DFT results

[MACE-MPA-0 (machine-learned potential)] CrMnSe2 (space group Imm2): G_H = 24.61 GPa, E_Hill = 64.48 GPa, Poisson's ratio (Voigt–Reuss–Hill average) = 0.310, v_L (polycrystal) = 3.974 km/s, v_t (polycrystal) = 2.084 km/s, θ_D from the mean sound velocity = 258.2 K
[DFT-r2SCAN] Ba3ZrPb2O9 (space group P-3m1): G_H = 79.79 GPa, E_Hill = 200.5 GPa, elastic constant C11 = 241.1 GPa, elastic constant C12 = 82.70 GPa, elastic constant C13 = 87.97 GPa
[DFT-PBEsol] ScInN2 (space group R-3m): G_H = 109.9 GPa, E_Hill = 277.0 GPa, elastic constant C11 = 379.8 GPa, elastic constant C12 = 111.0 GPa, elastic constant C13 = 99.41 GPa
[SevenNet-0 (machine-learned potential)] MnFePt (space group P3m1) (remark: not the ground state): G_H = 85.80 GPa, E_Hill = 231.0 GPa, elastic constant C11 = 534.5 GPa, elastic constant C12 = 350.0 GPa, elastic constant C13 = 48.76 GPa, elastic constant C33 = 409.5 GPa
[PET-MAD-S 1.6 (machine-learned potential)] InGaAlAs3 (space group Cm): G_H = 34.61 GPa, E_Hill = 87.70 GPa
[PET-MAD-S 1.6 (machine-learned potential)] Pd2CuSn (space group P21/m): G_H = 23.43 GPa, E_Hill = 66.09 GPa
[DFT (LDA)] chalcopyrite CdSnAs2: G_H = 27.06 GPa, E_Hill = 70.40 GPa, elastic constant C11 = 82.93 GPa, elastic constant C12 = 47.43 GPa, elastic constant C13 = 47.07 GPa, elastic constant C33 = 80.62 GPa; vs measured: Young's modulus 75.3 GPa
[DFT-r2SCAN] wurtzite CdO (space group P63mc): G_H = 15.38 GPa, E_Hill = 43.93 GPa, elastic constant C11 = 141.5 GPa, elastic constant C12 = 110.3 GPa, elastic constant C13 = 93.93 GPa
[MACE-MPA-0 (machine-learned potential)] ZrCrNbN3 (space group Imm2): G_H = 71.24 GPa, E_Hill = 192.9 GPa, Poisson's ratio (Voigt–Reuss–Hill average) = 0.354, v_L (polycrystal) = 6.627 km/s, v_t (polycrystal) = 3.153 km/s, θ_D from the mean sound velocity = 478.6 K
[MACE-MPA-0+D3(BJ) (machine-learned potential)] TaNbS5 (space group P1): G_H = 22.86 GPa, E_Hill = 59.87 GPa, Poisson's ratio (Voigt–Reuss–Hill average) = 0.310, v_L (polycrystal) = 4.172 km/s, v_t (polycrystal) = 2.191 km/s, θ_D from the mean sound velocity = 261.8 K
[PET-OMat-S (machine-learned potential)] CrTiNbN3 (space group P3m1): G_H = 122.0 GPa, E_Hill = 314.0 GPa, elastic constant C11 = 429.6 GPa, elastic constant C12 = 163.2 GPa, elastic constant C13 = 172.2 GPa, elastic constant C33 = 344.0 GPa
[DFT-PBEsol] GaAlPSb (space group Pmm2): G_H = 37.14 GPa, E_Hill = 93.80 GPa, Poisson's ratio (Voigt–Reuss–Hill average) = 0.263, Vickers hardness predicted by an empirical model = 5.608 GPa, v_L (polycrystal) = 5.209 km/s
[rigid-ion Morse (force field)] rutile TiO2 (space group P42/mnm): G_H = 131.7 GPa, E_Hill = 331.0 GPa, elastic constant C11 = 348.1 GPa, elastic constant C12 = 160.4 GPa, elastic constant C13 = 144.8 GPa, elastic constant C33 = 456.6 GPa; vs measured: shear modulus 115 GPa (rutile, isotropic average), Young's modulus 293 GPa (rutile), C11 273 GPa (rutile, single crystal, 293 K), C12 178 GPa (rutile, single crystal, 298 K, adiabatic), C13 149 GPa (rutile, single crystal, 293 K), C33 484 GPa (rutile, single crystal, 298 K, adiabatic)
[MACE-MPA-0 (machine-learned potential)] SrZrO3 (space group P4/mbm): G_H = 87.06 GPa, E_Hill = 217.7 GPa, ΔE relative to Pnma = 19.96 meV per atom, Poisson's ratio (Voigt–Reuss–Hill average) = 0.250, v_L (polycrystal) = 7.074 km/s, v_t (polycrystal) = 4.085 km/s; vs measured: SrZrO3 (Pnma): Poisson's ratio 0.25; SrZrO3 (perovskite, Pnma): Young's modulus 170 GPa
[PET-OMat-S (machine-learned potential)] IrPdSi2 (space group Pmm2): G_H = 66.34 GPa, E_Hill = 177.6 GPa, Poisson's ratio (Voigt–Reuss–Hill average) = 0.339, v_L (polycrystal) = 5.102 km/s, v_t (polycrystal) = 2.519 km/s, θ_D from the mean sound velocity = 348.6 K
[MACE-MPA-0+D3(BJ) (machine-learned potential)] Ge3Si3N8 (space group R3): G_H = 119.0 GPa, E_Hill = 303.3 GPa, elastic constant C11 = 410.1 GPa, elastic constant C12 = 145.1 GPa, elastic constant C13 = 116.0 GPa, elastic constant C33 = 444.2 GPa
[SevenNet-0 (machine-learned potential)] CsMnH3 (space group Pm-3m): G_H = 31.35 GPa, E_Hill = 75.37 GPa, maximum phonon frequency at Γ (simulation cell) = 1319 1/cm, Poisson's ratio (Voigt–Reuss–Hill average) = 0.202, v_L (polycrystal) = 4.249 km/s, v_t (polycrystal) = 2.597 km/s
[PET-OMat-S (machine-learned potential)] Ga3NAs2 (space group I-4m2): G_H = 48.32 GPa, E_Hill = 120.3 GPa, elastic constant C11 = 160.7 GPa, elastic constant C12 = 26.31 GPa, elastic constant C13 = 53.78 GPa, elastic constant C33 = 118.0 GPa
[SevenNet-0 (machine-learned potential)] KBr (space group Fm-3m), on the lattice of KI: G_H = 2.06 GPa, E_Hill = 5.32 GPa, elastic constant C11 = 6.29 GPa, elastic constant C12 = 3.22 GPa, elastic constant C44 = 2.51 GPa, Poisson's ratio (Voigt–Reuss–Hill average) = 0.291; vs measured: unstrained KBr (Fm-3m): shear modulus 7.85 GPa; unstrained KBr (NaCl type, Fm-3m): C11 34.68 GPa (single crystal, 298 K, adiabatic), C12 5.8 GPa (single crystal, 298 K, adiabatic), C44 5 GPa (single crystal); unstrained KBr (cubic, Fm-3m): Young's modulus 26.9 GPa (single crystal); unstrained KBr (rock salt, Fm-3m): Poisson's ratio 0.272 (293 K, Hill average of single-crystal constants, resonance)
[PET-OMAD-S (machine-learned potential)] In3PAsSb (space group P3m1): G_H = 22.59 GPa, E_Hill = 59.13 GPa, elastic constant C11 = 84.98 GPa, elastic constant C12 = 35.48 GPa, elastic constant C13 = 31.80 GPa, elastic constant C33 = 96.10 GPa
[EAM (force field)] TaW4 (space group Fmmm): G_H = 133.7 GPa, E_Hill = 346.5 GPa, Poisson's ratio (Voigt–Reuss–Hill average) = 0.296, v_L (polycrystal) = 4.955 km/s, v_t (polycrystal) = 2.668 km/s, θ_D from the mean sound velocity = 350.5 K; vs measured: Ta0.20W0.80 (alloy, A2 (bcc), Im-3m): Debye temperature 354 K (calorimetric, low-temperature limit); Ta0.2W0.8 (alloy, Im-3m): Young's modulus 321 GPa (polycrystal, powder metallurgy, read from smoothed curve)
[PET-OMat-S (machine-learned potential)] greenockite (CdS): G_H = 17.44 GPa, E_Hill = 47.16 GPa, elastic constant C11 = 77.25 GPa, elastic constant C12 = 44.06 GPa, elastic constant C13 = 37.21 GPa, elastic constant C33 = 85.88 GPa; vs measured: shear modulus 15 GPa (hexagonal, polycrystal, 293 K), Young's modulus 45 GPa, C11 90.7 GPa, C12 58.1 GPa (wurtzite, 300 K), C13 46.38 GPa (hexagonal, single crystal), C33 93.8 GPa (wurtzite, 300 K)
[DFT (LDA)] rocksalt LaN (space group Fm-3m): G_H = 75.88 GPa, E_Hill = 192.1 GPa, elastic constant C11 = 240.9 GPa, elastic constant C12 = 84.82 GPa, elastic constant C44 = 74.47 GPa
[PET-OMat-S (machine-learned potential)] TiNbRu4Al2 (space group P4/mmm): G_H = 97.49 GPa, E_Hill = 253.8 GPa, elastic constant C11 = 342.7 GPa, elastic constant C12 = 150.2 GPa, elastic constant C13 = 145.5 GPa, elastic constant C33 = 349.1 GPa
[SevenNet-l3i5 (machine-learned potential)] Ca2ZrTiO6 (space group P4/mmm), on the lattice of Sr2ZrTiO6: G_H = 81.58 GPa, E_Hill = 206.7 GPa, elastic constant C11 = 253.5 GPa, elastic constant C12 = 116.0 GPa, elastic constant C13 = 76.19 GPa, elastic constant C33 = 286.6 GPa
[PET-OMat-S (machine-learned potential)] anti-CdI2-type Ag2F: G_H = 18.98 GPa, E_Hill = 52.75 GPa, elastic constant C11 = 95.27 GPa, elastic constant C12 = 54.75 GPa, elastic constant C13 = 68.77 GPa, elastic constant C33 = 184.0 GPa
[PET-MAD-S 1.6 (machine-learned potential)] Sn2NS (space group P4/mmm): G_H = 37.96 GPa, E_Hill = 97.13 GPa, elastic constant C11 = 122.5 GPa, elastic constant C12 = 71.14 GPa, elastic constant C13 = 30.98 GPa, elastic constant C33 = 149.2 GPa
[DFT-r2SCAN] YScO3 (space group P63/mmc): G_H = 75.31 GPa, E_Hill = 196.0 GPa, ΔE relative to R-3 = -20.61 meV per atom, Poisson's ratio (Voigt–Reuss–Hill average) = 0.301, v_L (polycrystal) = 7.711 km/s
[PET-OMAD-S (machine-learned potential)] RbW2O6 (space group Fm-3m): G_H = 134.1 GPa, E_Hill = 334.7 GPa, elastic constant C11 = 514.9 GPa, elastic constant C12 = 74.87 GPa, elastic constant C44 = 95.13 GPa, Poisson's ratio (Voigt–Reuss–Hill average) = 0.248
[DFT-PBE] half-Heusler NbFeSb: G_H = 79.54 GPa, E_Hill = 205.6 GPa, elastic constant C11 = 310.0 GPa, elastic constant C12 = 92.47 GPa, elastic constant C44 = 64.37 GPa
[PET-OMat-S (machine-learned potential)] zincblende CdTe: G_H = 12.68 GPa, E_Hill = 33.85 GPa, ΔE relative to the WZ phase = -1.65 meV per atom, Poisson's ratio (Voigt–Reuss–Hill average) = 0.335, v_L (polycrystal) = 3.055 km/s, v_t (polycrystal) = 1.521 km/s; vs measured: shear modulus 14.2 GPa, Young's modulus 36.52 GPa (cubic), Poisson's ratio 0.4, longitudinal speed of sound 3.35 km/s (zincblende), transverse speed of sound 1.7 km/s (zincblende, 300 K)
[PET-OMat-S (machine-learned potential)] HfVGa4 (space group Pmmm): G_H = 46.82 GPa, E_Hill = 121.5 GPa, Poisson's ratio (Voigt–Reuss–Hill average) = 0.298, v_L (polycrystal) = 4.378 km/s, v_t (polycrystal) = 2.350 km/s, θ_D from the mean sound velocity = 306.3 K